PBE0@PBE run on α-PbO2-type tin(IV) oxide in Pbcn, #60 finished: calculated Eg = 3.7 eV; vs observed: SnO2 (Pbcn): band gap = 3.74 eV (film, optical transmission)
PBE run on Na4IrO4 (0 0 1) surface in I4/m, #87, t_film = 4.8 Å finished: mean NN distance = 2.090 Å, height difference between the highest and lowest nuclei in the film = 2.366 Å, minimum distance between any two atoms = 1.948 Å